Simulation summary

Crystal & Space group & System & Theory & Calculated electronic band gap [eV] & experimental value \\
\hline
ordered In$_{0.2}$Al$_{0.8}$P$_{0.2}$As$_{0.8}$ & R3m & +1% (0001) biaxial strain & GW (G₀W₀@r2SCAN) & 1.43 & - \\
AlSiTe3 & C2/m & +1.5% biaxial strain in the (001) plane & r2SCAN0 & 2.50 & - \\
BaAu2Zn2 & I4/mmm & - & HSE12s & 0.00 & - \\
ordered In$_{0.5}$Ga$_{0.5}$N & R$\bar{3}$m & constrained to the ScGaN$_2$ lattice & DFT (LDA) & 0.82 & In0.5Ga0.5N (alloy, wurtzite, P63mc): band gap = 1.75 eV (film, 295 K, optical absorption) \\
NaMoTl2F6 & Fm-3m & - & hybrid DFT (HSE06) & 2.73 & - \\
KCaAs & P4/nmm & constrained to the KCaP lattice & hybrid DFT (HSE06) & 2.35 & - \\
ZrSn2S2Se4 & C2/m & at 1 GPa & HISS & 1.14 & - \\
LaCuZn2Ge & Fmm2 & - & DFT (r2SCAN) & 0.00 & - \\
PtTiCu$_2$ & Cmmm & - & hybrid DFT (HSE06) & 0.00 & - \\
Pb$_2$Sn$_2$MgTe$_5$ & R3m & - & r2SCANh & 0.81 & - \\
ordered Ga$_{0.5}$Al$_{0.5}$P$_{0.25}$As$_{0.75}$ & P3m1 & - & PBE0 & 2.49 & - \\
LaAl & P6$_3$/mmc & constrained to the SrAl lattice & hybrid DFT (HSE06) & 0.00 & unstrained LaAl (Cmcm): band gap = 0 eV (a metal, no gap) \\
BaAg$_2$SiSTe$_3$ & Cm & - & hybrid DFT (HSE06) & 1.58 & - \\
SrPdAg$_4$ & P$\bar{6}$m2 & - & SG4 & 0.00 & - \\
AgIn3As2Se2 & P-4m2 & - & r2SCAN0 & 1.26 & - \\
RuO$_4$ (ruthenium tetroxide) & I$\bar{4}$2m & at 6 GPa & DSH & 4.55 & - \\